BaAu2SnSe4 (space group I222) / DFT-LDA (remark: doubtful: it includes the strain energy of another functional's geometry) / E_form: -0.64 eV/atom
KNaOsO₄ (space group I4̄) / HSE / E_form: -1.29 eV/atom
TiCuSi2 (space group P4/nmm) / PET-OMat-S (machine-learned potential) / E_form: -0.44 eV/atom
Sn₃Se₂Te (space group P2₁/m) / BEEF-vdW (remark: doubtful: it includes the strain energy of another functional's geometry) / E_form: -0.38 eV/atom
LiCa2NSe (space group P4/mmm) / r²SCAN / E_form: -1.42 eV/atom
InAlB₂Sb₃P (space group Pmm2) / HSE / E_form: 0.21 eV/atom
TiTaIr₂ (space group Pm) / r²SCAN+SOC / E_form: -0.78 eV/atom
ordered HgSe₀.₅S₀.₅ (space group C2/m) / r²SCAN / E_form: -0.16 eV/atom
Ca₆SeTe₃S₂ (space group C2) / r²SCAN (remark: doubtful: it includes the strain energy of another functional's geometry) / E_form: -2.10 eV/atom
Ti2Au (space group I4/mmm) / SCAN / E_form: -0.51 eV/atom
Mo₄RhPt₃ (space group Amm2) / vdW-DF-cx (remark: doubtful: it includes the strain energy of another functional's geometry) / E_form: -0.33 eV/atom
PtCu2Al (space group P2/m) / GGA-PBEsol / E_form: -0.42 eV/atom
Rb4Au4Se2TeS (space group Imm2) / vdW-DF3-opt1 / E_form: -0.72 eV/atom
ZnCdS2 (space group I-42d) / MACE-MPA-0 (machine-learned potential) / E_form: -0.72 eV/atom
Ti3Ru2Au (space group P4/mmm) / HSE / E_form: -0.72 eV/atom
Mg₃TiIr₄ (space group P4/mmm) / RPA@r²SCAN / E_form: -0.55 eV/atom
FeAu₅ (space group Cmmm) / r²SCAN+rVV10 / E_form: 0.07 eV/atom
Ag2CuAl (space group Imm2) / rSCAN (remark: doubtful: it includes the strain energy of another functional's geometry) / E_form: -0.03 eV/atom
NaAgF₂ (space group P6₃/mmc) / r²SCAN / E_form: -2.06 eV/atom
Nb₄N₄SO₃ (space group P1) / HSE / E_form: -1.47 eV/atom
ordered Zr₀.₇₅Ti₁.₂₅N (space group Imm2) / GGA-PBEsol / E_form: -1.40 eV/atom
Ta₂WReP₄ (space group P6̄m2) / GGA-PBEsol / E_form: -0.67 eV/atom
PoTeSe₄ (space group P2/m) / PBEsol+D3(BJ)+SOC (remark: doubtful: it includes the strain energy of another functional's geometry) / E_form: 0.00 eV/atom
Ti₂MoAl₅ (space group Pmmm) / DFT-LDA / E_form: -0.37 eV/atom
Cd₂InN (space group R3̄m) / r²SCAN / E_form: 0.33 eV/atom
CaIrRuGe₂ (space group I4̄m2) / r²SCAN+rVV10 / E_form: -0.66 eV/atom
SrMgAl₄ (space group P6/mmm) / SCAN / E_form: -0.17 eV/atom
InGaPSb (space group Cc) / PBEsol+D3(BJ) (remark: doubtful: it includes the strain energy of another functional's geometry) / E_form: -0.12 eV/atom
In₄Se₃ (space group R3̄m) / r²SCAN / E_form: -0.49 eV/atom
B₄NP₂Sb (space group P3m1) / RPA@r²SCAN / E_form: 0.10 eV/atom
LiInS2 (space group P-4m2) / PBEsol+D3(BJ) / E_form: -1.03 eV/atom
TiRu (space group P4/mmm) / RPA@r²SCAN / E_form: -0.77 eV/atom [observed: TiRu (Pm-3m): formation enthalpy -154 kJ/mol (by calorimetry)]